Simulation summary

When CsB3O5 in P212121 is calculated with rev-vdW-DF2, the formation energy is -2.5 eV per atom.
When C14 Ru2Gd is calculated with r2SCAN+D3, the volume is 18 Å³ per atom.
When Cu2ZnSnSe4 in I-42m is calculated with BLYP, the lattice constant a is 5.895 Å and the lattice constant c is 11.777 Å. Experimentally, Cu2ZnSnSe4 (I-42m) has a = 5.688, c = 11.338 Å (diffraction).
We ran r2SCAN+D3 on chalcostibite CuSbS2 (remark: the highest polar mode's) and found that its TO phonon at Γ is 350 cm⁻¹.
When antifluorite Rb2O in Fm-3m is calculated with RPBE, the volume is 29 Å³ per atom. Experimentally, Rb2O (Fm-3m) has a volume of 25.52 Å³/atom (diffraction).
We ran revPBE on rock-salt HfN in Fm-3m and found that its isotropic shear modulus is 147 GPa, its isotropic Young's modulus is 369 GPa, its isotropic Poisson's ratio is 0.259, its elastic constant C11 is 547 GPa, its elastic constant C12 is 109 GPa and its elastic constant C13 is 109 GPa. Experiment gives it a shear modulus of 202 GPa (cubic), a Young's modulus of 530 GPa (fcc), a Poisson's ratio of 0.28 (sound velocity), a C11 of 679 GPa (295 K, neutron scattering) and a C12 of 119 GPa (295 K, neutron scattering).
We ran rev-vdW-DF2 on C14 Laves phase NbFe2 in P63/mmc and found that its formation energy is -0.2 eV per atom. Experiment gives it a formation enthalpy of -61.505 kJ/mol (298 K).
We ran PBEsol on Cd4As2I3 in Pa-3 and found that its lattice constant a is 12.963 Å. When it is measured, a = 12.993 Å (diffraction).
We ran r2SCAN+D3 on RbPSe6 in Pca21 and found that its formation energy is -0.4 eV per atom.
We ran MS2 on cubic SrGeO3 in Pm-3m and found that its lattice constant a is 3.797 Å.
When Aurivillius-phase Nb2Bi2SrO9 in Cmc21 is calculated with r2SCANh, the volume is 14 Å³ per atom. In the lab, it shows a volume of 13.53 Å³/atom (diffraction).
When alpha-Zr in P63/mmc is calculated with r2SCAN0, the isotropic shear modulus is 57.4 GPa, the isotropic Young's modulus is 144 GPa, the isotropic Poisson's ratio is 0.259, the elastic constant C11 is 179 GPa, the elastic constant C12 is 62.9 GPa and the elastic constant C13 is 61.1 GPa. Experiment gives Zr (P63/mmc) a shear modulus of 36 GPa (α (hcp)), a Young's modulus of 94.5 GPa (hexagonal, 298 K), a Poisson's ratio of 0.33 (hcp, polycrystal, 97.6% purity, textured), a C11 of 143.4 GPa (single crystal, ultrasonic), a C12 of 72.8 GPa (single crystal, ultrasonic) and a C13 of 65.3 GPa (single crystal, ultrasonic).
We ran BLYP on NaCl-type DyAs and found that its lattice constant a is 5.910 Å. As measured, it has a = 5.78 Å (NaCl type).
When monoclinic In2Li2GeSe6 in Cc is calculated with r2SCAN+rVV10, the calculated least direct gap is 1.63 eV. Measurements on it find a band gap of 2.3 eV (powder).
When Ca5(BO3)3F in Cm is calculated with HSE06, the formation energy is -3.1 eV per atom.
When LiZnN in F-43m is calculated with RPBE, the formation energy is -0.1 eV per atom. Measurements on LiZnN (F-43m) find a formation enthalpy of -137 kJ/mol (powder, high-temperature oxide melt drop solution calorimetry).
We ran PBE0 on cubic USi3 in Pm-3m and found that its spin moment of U is 1.44 μB.
When orthorhombic In4Se3 in Pnnm is calculated with r2SCAN+D4, the volume is 29 Å³ per atom.
When uvarovite (Cr2Ca3Si3O12) is calculated with rev-vdW-DF2, the bulk modulus is 153 GPa. As measured, it has a bulk modulus of 162 GPa (uvarovite, garnet, single crystal, 298 K, adiabatic).
When tetragonal Ag2Gd in I4/mmm is calculated with PBE+D3, the lattice constant a is 3.701 Å and the lattice constant c is 9.281 Å. In the lab, it shows a = 3.728, c = 9.296 Å (MoSi2 type, X-ray diffraction).
We ran HSEsol on BiMg2VO6 in Pnma and found that its static dielectric constant is 12.
We ran HSEsol on hexagonal Ta4CaO11 in P6322 and found that its static dielectric constant is 32. Measurements on it find a static permittivity of 30 (in the basal plane, LCR meter).
When monoclinic Na2Zn3Se4O12 in C2/c is calculated with B3LYP, the lattice constant a is 12.736 Å, the lattice constant b is 6.787 Å, the lattice constant c is 14.937 Å and the cell angle β is 89.83 degrees.
When theta-Al2Cu in I4/mcm is calculated with vdW-DF-cx, the volume is 15 Å³ per atom. Experiment gives it a volume of 14.96 Å³/atom (diffraction).